According to SCAN, anti-Ruddlesden-Popper Ca4OSb2 has a calculated smallest direct gap of 1.503 eV.
Experiment gives unstrained Ga2O3 (β, C2/m) a smallest direct gap of 4.9 eV (ARPES). According to DFT (r2SCAN), β-Ga2O3 (C2/m) (+1.2% equibiaxial strain in (100)) has a calculated smallest direct gap of 2.996 eV.
At the DFT (r2SCAN) level, AuI2K (C2/m) shows a calculated smallest direct gap of 3.367 eV.
At the hybrid DFT (HSE06) level, CdPb2Se4Sn (R3m) (uniaxial strain ε = -0.8% along [0001]) shows a calculated smallest direct gap of 0.633 eV, a total energy per atom referenced to zero strain of 0.292 meV atom⁻¹ and a stress along the uniaxial loading direction (positive for tension) of -0.415 GPa.
At the hybrid DFT (HSE06) level, LiNaRbSb (R3m) shows a calculated smallest direct gap of 0.676 eV.
According to hybrid DFT (HSE06), Pb4ZnTeSe4 (I4/m) has a calculated smallest direct gap of 1.542 eV.
At the hybrid DFT (HSE06) level, CuN2P (I-42d) (uniaxial strain ε = -3.6% along [001]) shows a calculated smallest direct gap of 3.661 eV.
Measurements on unstrained Ba2WO5 (Pnma) find a band gap of 3.9 eV (powder, UV-vis diffuse reflectance). According to hybrid DFT (HSE06), Ba2WO5 (Pnma) (+2.4% uniaxial strain along [100]) has a calculated smallest direct gap of 4.348 eV.
At the hybrid DFT (HSE06) level, AlO6WY (P312) shows a calculated smallest direct gap of 4.760 eV.
At the HSE12 level, HfRuTe (F-43m) shows a calculated smallest direct gap of 1.004 eV.
At the hybrid DFT (HSE06) level, Al5As6Ga (P-4m2) (at the lattice parameters of GaAl5P6) shows a calculated smallest direct gap of 1.904 eV.
At the sX-LDA level, GeSr4Te5 (I4/mmm) shows a calculated smallest direct gap of 1.475 eV.
At the r2SCANh level, CsNaCdSe2 (I-4m2) (on the lattice of CsNaCdS2) shows a calculated smallest direct gap of 2.485 eV.
At the rev-vdW-DF2 level, Mg3BN3 (P63/m) (at 6 GPa) shows a calculated smallest direct gap of 2.800 eV.
When AsB (zinc blende, F-43m) is measured, the smallest direct gap is 4.12 eV (300 K, spectroscopic ellipsometry). According to DFT (r2SCAN), wurtzite AsB has a calculated smallest direct gap of 2.431 eV.
Experimentally, HfO3Sr (Pnma) has a band gap of 6.1 eV (film, spectroscopic ellipsometry). At the hybrid DFT (HSE06) level, HfO3Sr (Cmcm) (ε_biax = +2% in the (001) plane, all other strains zero) shows a calculated smallest direct gap of 5.585 eV.